Computed values

orthorhombic In2Si2O7 in #62 by r2SCANh => volume 11.6 Å³/atom [observed: In2Si2O7 (C2/m): volume 11.89 Å³/atom (300 K, diffraction)]
trigonal Rb2NiZn6 in #150 by DFT (PBEsol) => volume 26.8 Å³/atom
monoclinic Ba2YGaO5 in #14 by r2SCAN meta-GGA => volume 16.5 Å³/atom
tetragonal K2NaGaH2F4 in #139 by r2SCAN+rVV10 => volume 13.3 Å³/atom